CdSn2O3 (P4mm)
functional: r2SCAN+D3(BJ)
formation energy per atom: -1.2 eV/atom

IrCo2Ni2Al5 (R3m)
functional: LDA
mean density of states in a window of roughly ±0.2 eV centred on E_F: 0.688 states/eV per atom
degree of spin polarisation around E_F: -5.24 %
highest spin magnetic moment among all atomic sites: 0.166 μ_B

RhIn2 (Fm-3m, no. 225)
functional: r²SCAN
mean density of states in a window of roughly ±0.4 eV centred on E_F: 0.477 states/eV per atom
G_VRH: 31.63 GPa
isotropic Young's modulus in the Voigt–Reuss–Hill (VRH) scheme: 86.36 GPa
elastic stiffness coefficient c11: 148.8 GPa
elastic stiffness coefficient c12: 85.63 GPa
elastic stiffness coefficient c44: 31.66 GPa

LaHg2Al (Fm-3m)
functional: GGA-PBEsol
bulk modulus: 70 GPa

ZrMnGe (P-62m, no. 189), using the TaMnGe cell parameters
functional: mBEEF
magnetic moment: 0.8 Bohr magnetons per atom

In4SiS3 (Cmmm)
functional: HSE
calculated bandgap energy: 0.0 eV

WIr2Co (I4/mmm, no. 139)
functional: GGA-PBEsol
relative energy E_rel (reference: Amm2 structure): 56.95 meV per atom
ν_VRH: 0.270
polycrystalline P-wave velocity: 5.485 km/s
polycrystalline transverse sound velocity: 3.079 km/s
Debye temperature from elastic wave velocities: 428.0 K

Ti2CN (P-3m1, no. 164), P-3m1 configuration, 33% heteroatomic pairs
functional: r²SCAN
volume: 10 Å³ per atom

X2 phase Y2SiO5, ε_biax = +0.5% in the (010) plane
functional: GGA-PBEsol
ΔE vs. the undeformed cell: 0.402 meV per atom
average in-plane stress (tensile positive): 1.263 GPa

Sn3Bi2Se3Te3 (C2/m, no. 12), ε_biax = +1% in the (010) plane
functional: EV93
mean density of states in a window of roughly ±0.4 eV centred on E_F: 0.289 states/eV per atom

K4Na2SbBi (P-6m2, no. 187)
functional: evGW0@r2SCAN
calculated bandgap energy: 0.9 eV

C4H8N10O8 (P-1, no. 2), under 4.5 GPa pressure
functional: rVV10
calculated bandgap energy: 2.3 eV

C5FeO5 (C2/c, no. 15), ε_biax = -2% in the (001) plane
functional: r2SCAN+rVV10
volume: 14 Å³ per atom
measured: unstrained C5FeO5 (C2/c): volume = 16.01 Å³/atom (diffraction)

PtCoNi2Si8 (R-3m), at 6 GPa
functional: BEEF-vdW
volume: 13 Å³ per atom

Ag2CdSnSe3Te (Ama2, no. 40)
functional: GGA-PBEsol
calculated bandgap energy: 0.0 eV

FePdNi (I4mm, no. 107)
functional: MACE-MPA-0 (machine-learned potential)
lowest q = 0 optical phonon frequency ν_opt (minus sign if imaginary): 127.7 cm⁻¹

UBi2O6 (P-3m1, no. 164), biaxially strained by +1.5% in the (0001) plane, cell otherwise fixed
functional: PBEsol+SOC
ΔE vs. the undeformed cell: 6.758 meV per atom
average in-plane stress (tensile positive): 5.073 GPa

Ba2MnO3 (P-3m1, no. 164), under 16 GPa pressure
functional: HLE17
magnetic moment: 0.8 Bohr magnetons per atom

ordered Si1.5Ge0.5C3 (Cm, no. 8), uniaxial strain ε = +1.2% along [100]
functional: SevenNet-0 (machine-learned potential)
ΔE vs. the undeformed cell: 1.318 meV per atom
stress along the uniaxial loading direction (positive for tension): 3.639 GPa

Ni2Cu2InBi (P-6m2, no. 187)
functional: HSE
formation energy per atom: 0.0 eV/atom

tetragonal Cu2CdGeSe4
functional: HSE
calculated bandgap energy: 1.0 eV
measured: band gap = 1.29 eV (α, stannite type)

Fe6CoPd2Ni3 (P4mm, no. 99)
functional: PET-OMat-S (machine-learned potential)
formation energy per atom: 0.0 eV/atom

Ir3Si2 (P-3m1, no. 164), ε_biax = -1% in the (0001) plane
functional: LDA
volume: 14 Å³ per atom

Fe5GaIn2 (P4/mmm), at 20 GPa
functional: GAM
calculated bandgap energy: 0.0 eV

TiBr2I2 (Cmmm, no. 65), shear strain of +5.4% between the [001] and [100] directions
functional: r2SCAN+D3(BJ)
remark: doubtful
m_e*: 0.59 mₑ

Ca2Ag2GaSn3 (Cm), at 0.5 GPa
functional: SevenNet-l3i5 (machine-learned potential)
bulk modulus: 51 GPa

KNa2Cl3 (P-3m1, no. 164)
functional: LDA
calculated lowest direct band-gap energy E_dir: 4.986 eV

Zr3Fe2Ni (I4/mmm, no. 139)
functional: SevenNet-l3i5 (machine-learned potential)
G_VRH: 27.95 GPa
isotropic Young's modulus in the Voigt–Reuss–Hill (VRH) scheme: 78.99 GPa
elastic stiffness coefficient c11: 194.1 GPa
elastic stiffness coefficient c12: 143.6 GPa
elastic stiffness coefficient c13: 117.1 GPa
elastic stiffness coefficient c33: 220.4 GPa

WRhCoCu (F-43m, no. 216)
functional: PBEsol+SOC
remark: doubtful
highest spin magnetic moment among all atomic sites: 0.376 μ_B

LaAu4Cd3 (P4/mmm)
functional: PET-OMat-S (machine-learned potential)
remark: without LO-TO splitting
highest optical phonon frequency at Γ: 180 cm⁻¹

Na2AlH5 (P4/mmm, no. 123), ε_biax = +3.6% in the (110) plane
functional: HSE06+BSE
binding energy of the first direct exciton: 0.722 eV

PtNbMoS6 (P3m1, no. 156)
functional: rev-vdW-DF2
volume: 19 Å³ per atom